Formula, Symmetry, Case, Functional, Remark, Result, expt.
orthorhombic Ru1 Si1 Ti1, Pnma, "(001) facet, 10.9 Å thick film", DFT-PBE, -, mean distance to the nearest neighbour 2.454 Å; distance between the film's outermost nuclei 9.419 Å; shortest distance between two atoms 2.331 Å, -
L10 NiCu, P4/mmm, "platinum on the nickel site (Pt_{Ni}), 6.25% Pt-doped", DFT (LDA), -, lattice constant a 2.450 Å; lattice constant c 3.524 Å; mean distance from the doped site to its 12 nearest neighbours 2.517 Å; change in volume per atom 1.716 %, -
GaSb-I, -, -, PET-OMat-S (machine-learned potential), -, shear modulus (Hill average) 30.07 GPa; Young's modulus (Hill average) 73.96 GPa; elastic constant C11 74.12 GPa; elastic constant C12 31.41 GPa; elastic constant C44 37.81 GPa; Poisson's ratio (Hill average) 0.230, "shear modulus = 34.2 GPa (isotropic average of measured elastic constants), Young's modulus = 88 GPa (zincblende, isotropic polycrystal average), C11 = 88.4 GPa (at 298 K, from ultrasonic wave velocities), C12 = 40.33 GPa (single crystal, 293 K, ultrasonic), C44 = 43.2 GPa (ZnS type, single crystal, adiabatic), Poisson's ratio = 0.3 (sphalerite)"
monoclinic C2 Li1 Na3 O6, Cm, -, DFT-PBE, -, density 2.240 g/cm³; mean distance to the nearest neighbour 1.624 Å; lattice constant a 9.388 Å; lattice constant b 5.141 Å; lattice constant c 6.100 Å; β of the conventional cell 99.41 °, -
β-quartz-type BeF₂, -, "(101̄1) facet, 10.0 Å thick film", SevenNet-l3i5+D3(BJ) (machine-learned potential), -, surface energy 0.7 J/m², -
orthorhombic Ta1 W1, Imma, "(010) facet, 4.6 Å thick film", DFT (LDA), -, work function 4.8 eV, -
tetragonal Ba1 O4 Ru1 Sr1, I4mm, -, DFT-PBEsol, -, formation energy -2.2 eV per atom, -
VCrO2Cl2, -, sheet, DFT-PBEsol, -, net magnetic moment 0.8 μB per atom, -
R8 Ge, R-3, "(10-10) surface, 9.3 Å film, hydrogen-capped", DFT-PBEsol, -, calculated smallest direct gap 0.799 eV, -
rhombohedral Al6 O12 W1, R3̄, -, DFT-r2SCAN, doubtful: it includes the strain energy of another functional's geometry, formation energy -3.0 eV per atom, -
monoclinic Hf1 O4 Ti1, P2/c, -, DFT-PBE, -, formation energy -3.3 eV per atom, "Hf1 O4 Ti1 (orthorhombic alpha-PbO2 type, disordered, Pbcn): formation enthalpy = -2034 kJ/mol, or -3.513 eV/atom (powder, 298 K, oxide-melt solution calorimetry with tabulated oxide enthalpies)"
SrBi2O6, P-31m, -, SevenNet-l3i5 (machine-learned potential), -, formation energy -1.4 eV per atom, -
cubic Nb, Im3̄m, "(001) facet, 14.7 Å thick film", DFT (LDA), -, work function 3.9 eV, "work function = 4.02 eV (bcc, single crystal, (001) face)"
trigonal Cs1 F6 Rb1 Zr1, P3̄m1, -, vdW-DF, -, calculated band gap 6.6 eV, -
orthorhombic Co1 Cu1 Si2, Pmc2₁, "(010) facet, 11.5 Å thick film", DFT-PBE, -, mean distance to the nearest neighbour 2.316 Å; distance between the film's outermost nuclei 10.26 Å; shortest distance between two atoms 2.258 Å, -
tetragonal O6 Re1 Tc1, P4/mmm, -, DFT-PBEsol, -, lattice constant a 5.296 Å; lattice constant c 3.745 Å, -
S1 Se1 W1, -, sheet, DFT-PBEsol, -, calculated band gap 1.8 eV, -
rhombohedral C1 Hf1 N1 Ti1, R3m, "(112̄0) facet, 6.3 Å thick film", DFT-PBEsol, doubtful: it includes the strain energy of another functional's geometry, surface energy 3.4 J/m², -
tetragonal O2 Th1, I4/mmm, "nitrogen on the oxygen site (N_{O}), doped at 1 in 16, biaxially strained by -2% in the (001) plane", DFT-PBEsol, -, substitution energy 5.8 eV, -
Y2Zn17, R-3m, -, DFT-PBEsol, -, volume 15 Å³ per atom, volume = 16.07 Å³/atom (diffraction)
HfZrO4, Pc, "(010) surface, 15.1 Å film", SevenNet-0 (machine-learned potential), -, surface energy 1.5 J/m², -
L-SbOF, -, "neutral interstitial hydrogen atom (Hᵢ), relative to the pure elements, supercell of 24 atoms", DFT (LDA), doubtful: it includes the strain energy of another functional's geometry, formation energy 1.1 eV, -
tetragonal Ge1 Hf1 O8 Si1 Zr1, I4̄m2, -, DFT-PBEsol, -, volume 11 Å³ per atom, -
tetragonal Cd4 S1 Se2 Te1, P4̄2m, -, Stillinger-Weber (force field), -, volume 28 Å³ per atom, -